First-principles data

TiGeSiO6 in P2, -2% (001) biaxial strain by rigid-ion Morse (force field) -> mean atomic volume 16.3 Å3/atom
rock-salt lithium chloride in Fm-3m by r2SCAN+D4 -> mean atomic volume 16.4 Å3/atom; vs experimental value: volume 17.00 Å³/atom (diffraction)
Rb3VO3 in P2_1/c by PBE+U -> mean atomic volume 21.7 Å3/atom
C15 ScAl2 in Fd-3m, at 5 GPa by DFT (PBEsol) -> mean atomic volume 16.9 Å3/atom
CoNiSi4 in P4/mmm, uniaxial [100] strain of -2.4% by GFN1-xTB (tight binding) -> mean atomic volume 14.1 Å3/atom
ordered W0.25Mo0.75S2 in Pmm2, -0.75% (010) biaxial strain by PET-MAD-S 1.6+D3(BJ) (machine-learned potential) -> mean atomic volume 17.6 Å3/atom
Ir2PtNiSi4 in Pm, uniaxial [001] strain of +1.5% by DFT (PBE) -> mean atomic volume 14.3 Å3/atom
Ta3WC2 in P3m1 by PET-MAD-S 1.6 (machine-learned potential) -> mean atomic volume 13.4 Å3/atom
Pt3Ni5Ge3Si5 in Pm, +1.5% (001) biaxial strain by SevenNet-l3i5 (machine-learned potential) -> mean atomic volume 14.0 Å3/atom
ordered GaSe0.5S0.5 in P-3m1 by PBE+D3(BJ) -> mean atomic volume 23.0 Å3/atom
ordered NaBa1.5Sr1.5 in R3m by SevenNet-0 (machine-learned potential) -> mean atomic volume 53.6 Å3/atom
In3Ga in Cmmm, at 3 GPa by DFT (PBE) -> mean atomic volume 23.8 Å3/atom